Simulation summary

Crystal	Symmetry	Theory	Modulus of rigidity (G) [GPa]	Modulus of elasticity [GPa]	experimental value
W₃O₈	#55	r2SCAN+U	91	237	-
V₄MgO₈	#44	r2SCAN+U	60	156	-
Zn₂CdTe₃	#44	r²SCAN	21	54	-
LuLaO₃	#62	r²SCAN	75	193	-
BaGe₆	#63	r²SCAN	39	95	-
Pb₃O₄	#55	r²SCAN	24	61	-
Dy3InSe2	Immm	r2SCAN+rVV10	44	109	-
Mo4GaAlC2	P-6m2	r²SCAN	113	286	-
Al₂AuAgO₄	#187	r²SCAN	68	182	-
Ti₃GeC₂ MAX phase	-	GGA-PBEsol	141	338	shear modulus 145 GPa (polycrystal, 298 K, resonant ultrasound spectroscopy), Young's modulus 340 GPa (300 K, ultrasonic pulse echo)
Pd21Ge8	I41/a	r²SCAN	33	94	-
CoSO₄·H₂O	#15	r2SCAN+U	29	75	-